Crystal & Symmetry & Case & measured & Theory & Result \\
\hline
CsKMoF6 & F-43m & - & - & LDA & DOS near E$_F$ (about ±0.2 eV) 0.814 states/eV per atom; electron spin polarization in an energy window around E$_F$ 100 %; highest spin moment of any atom 1.600 μB \\
Sn$_3$Si$_2$ & Cm, monoclinic & - & - & SevenNet-0 (machine-learned potential) & cell volume per atom 29.2 Å³ per atom \\
Ti$_2$Ta$_2$CN$_3$ & Cm, monoclinic & - & - & LDA & cell volume per atom 11.6 Å³ per atom \\
CdMgTe$_2$ & P3m1, trigonal & 2 GPa & - & PBEsol & directionally averaged hole effective mass (harmonic mean) 0.307 m_e \\
TiW$_2$GeSi$_5$ & I4mm, tetragonal & +1% biaxial strain parallel to (001) & - & r2SCAN+rVV10 & theoretical E$_g$ 0.00 eV \\
NaCl-type indium monophosphide & - & - & InP (F-43m): shear modulus 34.3 GPa (isotropic average of measured elastic constants); InP (zincblende, F-43m): Young's modulus 93.8 GPa (isotropic polycrystal average) & LDA & DOS near E$_F$ (about ±0.2 eV) 0.517 states/eV per atom; average Fermi velocity 7.740 10⁵ m/s; Hill-averaged shear modulus G$_H$ 43.94 GPa; Young's modulus (Voigt–Reuss–Hill average) 113.3 GPa; c$_{11}$ 184.0 GPa; c$_{12}$ 42.12 GPa \\
GaCuCs$_2$Cl$_6$ & P$\bar{3}$m1, trigonal & - & - & LDA & theoretical E$_g$ 0.79 eV \\
Ta$_2$GeSn & P3m1, trigonal & - & - & PET-MAD-S 1.6 (machine-learned potential) & lowest zone-center optical phonon frequency (negative if imaginary) 96.58 cm-1 \\
Co$_2$LaAs$_2$ & I4/mmm, tetragonal & +3% biaxial strain parallel to (001) & Co2LaAs2 (I4/mmm): net moment 0.176 μB/atom (with 1.98 Co atoms per formula unit, at 10 K, from the magnetisation in a field, on a polycrystal) & LDA & total magnetic moment per atom 0.35 μ_B/atom \\
MoWS$_4$ & - & 2D sheet & - & HSE03 & theoretical E$_g$ 2.22 eV \\
VScMg$_2$ & Pmmm, orthorhombic & moments aligned ferromagnetically & - & r2SCAN & DOS near E$_F$ (about ±0.4 eV) 0.753 states/eV per atom; electron spin polarization in an energy window around E$_F$ 2.15 %; highest spin moment of any atom 2.776 μB \\
YBaAs & I4/mmm, tetragonal & under biaxial strain of +2% in the (110) plane, other dimensions fixed & - & PBE & DOS near E$_F$ (about ±0.2 eV) 1.062 states/eV per atom; strain energy 8.728 meV/atom; ⟨σ$_∥$⟩ (tension positive) 2.305 GPa \\